First-principles data

ScPd<sub>2</sub> (Fd-3m); r²SCAN (remark: doubtful: two programs disagree under PBEsol); avg. NN distance r<sub>NN</sub>: 2.786 Å; a-axis lattice constant: 7.452 Å; average Sc-site bond length (16 nearest neighbors): 3.124 Å
Cd<sub>5</sub>Be<sub>3</sub>S<sub>7</sub>Te (Cm); WC; calculated bandgap: 1.26 eV
MoRuCoAl (Pmmm); PBEsol; net magnetic moment μ: 0.40 μ_B/atom
delta′-Ti<sub>2</sub>N; PET-OMAD-S (machine-learned potential); volume per atom: 12.3 Å³/atom; vs experiment: volume = 12.58 Å³/atom (diffraction)